compound & space group & system & method & remark & result & measured \\
\hline
C2SiZr & P63mc & -2.25% uniaxial deformation along [0001] & r2SCAN+D3(BJ) & without LO-TO splitting & highest optical phonon frequency at Γ 859 cm-1 & - \\
rock salt indium nitride & - & - & PBE & - & bulk modulus 155 GPa & bulk modulus 170 GPa \\
vanadium pentasulfide & Cmmm & - & PET-OMat-S (machine-learned potential) & without LO-TO splitting & highest optical phonon frequency at Γ 381 cm-1 & - \\
MnRu3 & R-3m & - & PET-OMat-S (machine-learned potential) & not the ground state & enthalpy of formation 0.4 eV atom⁻¹ & - \\
gold & - & - & r2SCAN & - & DOS near EF (about ±0.2 eV) 0.271 states/eV per atom; average electron speed at the Fermi level 14.23 10⁵ m/s; Hill shear modulus 18.48 GPa; aggregate Young's modulus Y (VRH) 53.32 GPa; elastic constant C11 170.7 GPa; elastic constant C12 148.8 GPa & shear modulus 27.6 GPa, Young's modulus 82.7 GPa (wrought), C11 194 GPa (single crystal), C12 157 GPa (single crystal, 298 K, adiabatic) \\
rock salt barium selenide & Fm-3m & - & LDA & - & volume 35 Å3/atom & volume 35.94 Å³/atom (diffraction) \\
Al2As2GaP & I-4m2 & biaxially strained by +2% in the (001) plane & PET-OMAD-S (machine-learned potential) & - & lowest optical-branch frequency at the BZ center (negative for an imaginary mode) 78.92 cm-1 & - \\
orthorhombic magnesium silicon nitride & - & biaxially strained by -1.2% in the (010) plane & PBE & - & volume 11 Å3/atom & - \\
Al4Pd4SrZr & P4mm & lattice parameters set to SrZrPd4Ga4 values & r2SCAN+rVV10 & - & DOS near EF (about ±0.2 eV) 0.591 states/eV per atom & - \\
AlGa3In4N8 & P-4 & biaxially strained by +2% in the (001) plane & MACE-MPA-0 (machine-learned potential) & - & strain energy Es 4.805 meV atom⁻¹; half-trace of the in-plane stress tensor (compression negative) 2.803 GPa & - \\
AlRuTaTi & P4mm & lattice parameters set to TiTaRuCo values & PBEsol & - & DOS near EF (about ±0.2 eV) 1.067 states/eV per atom; average electron speed at the Fermi level 1.877 10⁵ m/s & - \\
ordered Ga0.5Al0.5N & P3m1 & - & PBEsol & - & cell parameter a 3.148 Å; c 5.100 Å; D_calc 4.731 g/cm3; mean nearest-neighbour distance 1.910 Å & - \\
MoCl3 & - & sheet, +2.4% biaxial strain in its plane & PBE & doubtful & ionization potential 5.2 eV & - \\
Ti6AgAu & I4/mmm & - & WC & doubtful & net magnetization 0.1 μ_B/atom & - \\
Cs2Ge2Cl3Br3 & Cm & at 0.5 GPa & GW (G₀W₀@PBE) & - & computed direct band gap 1.261 eV & - \\
Zn6SeTe5 & P3m1 & -2% uniaxial strain along [1-100] & r2SCAN & - & electron effective mass m* 0.17 m0 & - \\
ordered Ga0.5Al0.5Sb & Pmc21 & - & PBE & - & computed energy gap 0.4 eV & - \\
NiAs-type molybdenum mononitride & P63/mmc & biaxially strained by +2.25% in the (10-10) plane & PBE & - & DOS near EF (about ±0.2 eV) 0.526 states/eV per atom; average electron speed at the Fermi level 6.385 10⁵ m/s; strain energy Es 21.97 meV atom⁻¹; half-trace of the in-plane stress tensor (compression negative) 15.33 GPa & - \\
MnPTe3 & C2 & - & LDA+U & - & net magnetization 0.0 μ_B/atom & - \\
pyrite-type germania & - & lattice parameters set to RuO2 values & r2SCAN & - & bulk modulus 176 GPa & unstrained GeO2 (rutile, P42/mnm): bulk modulus 265 GPa \\
CFTS & Fmm2 & - & LAK & - & maximum local spin moment 3.400 μ_B & - \\
Ta4WZr2C7 & Cm & - & PET-MAD-S 1.6 (machine-learned potential) & - & bulk modulus 255 GPa & - \\
alpha-bismuth triborate & - & biaxially strained by +0.75% in the (100) plane & PBE & - & electron effective mass m* 0.97 m0 & - \\
Br2MnSb2V & Pm & - & MS2 & - & maximum local spin moment 3.463 μ_B & - \\